DFT results

In the lab, MgSiO3 (enstatite, Pbca) shows a formation enthalpy of -1549 kJ/mol (298 K). At the r2SCAN level, high-temperature clinoenstatite (MgSiO3) [C2/c] shows a heat of formation of -3.06 eV/atom.
At the r²SCAN+rVV10, averaged at 300 K level, Na2SnCl6 [R-3] shows an average hole effective mass of 4.32 m_0.
According to BEEF-vdW, PrHoAl4 [P6/mmm] has a density of 5.22 g cm⁻³ and a DOS at the Fermi level of 0.46 per eV per atom.
At the PBE level, YScNi [P-62m] shows a total magnetic moment per atom of 0.00 μB per atom.
At the the study of a defect (r²SCAN+rVV10, against HSE06's band edges) level, the point defect P_{S} in TiCs2S3 [Cmcm] shows a defect formation energy at mid-gap under the most favorable growth conditions of 1.08 eV.
According to VASP (PBEsol with hybrid band edges), 10^17.9 cm⁻³ B-doped germanium grown at a temperature of 750 °C (remark: in holes, at the solubility limit) has a log10 of the doping limit in cm⁻³ of 18.79.
At the r2SCAN level, SnInPt2La2Ge2 [Pmmn] shows a mean atomic volume of 23.0 Å³ per atom.
According to r²SCAN+rVV10, a (210)-oriented delta-tantalum nitride surface (remark: perhaps lowered by a distortion) has a surface energy per unit area of 1.89 J m-2.
At the r²SCAN+rVV10 level, ZnNiSb2F16 [P21/c] shows a density of 4.28 g cm⁻³, a decomposition energy (negative if stable) of 16 meV atom⁻¹ and an atomization energy per atom of 3.61 eV/atom.
As measured, PbI2 (P-3m1) has a formation enthalpy of -175.5 kJ/mol (standard enthalpy quoted from a thermochemical table). According to r²SCAN+rVV10, 6R-lead iodide [R-3m] has a heat of formation of -0.73 eV/atom.
At the VASP (PBE, rigid bands) level, H|Si2|Cl at −3% strain with 16×10¹² electrons per cm² shows a Stark-induced change in the band gap of -28 meV, a voltage on the gate of 2.56 V and a capacitive effective thickness of 1.66 nm.
At the DFT code (PBE-D3) level, SiMe(tBu)(NMe2)2, 200 °C shows a transition-state energy on oxide of 0.44 eV, an energy change for the reaction on oxide of -0.80 eV and a log10 selectivity towards oxide of 8.67.
According to HSE06+D3, CdThAsN [R-3m] has a computed Eg^dir of 1.32 eV, a density of 9.03 g cm⁻³ and a decomposition energy (negative if stable) of -58 meV atom⁻¹.
At the DFT code (PBEsol) level, Ge: germanium with 2 C and 1 P added, and 4 Ge removed, in charge state +1, structure 7ddcc1 shows an energy relative to the initial configuration of 0.10 eV.
According to r2SCAN, Cu4PdPr [F-43m] (remark: 4f moments left out) has a total magnetic moment per atom of 0.00 μB per atom.
According to PBE, a (001)-oriented InNi5CsSe2 surface [P4/mmm] (non-spin-polarized) has a surface energy per unit area of 0.19 J m-2.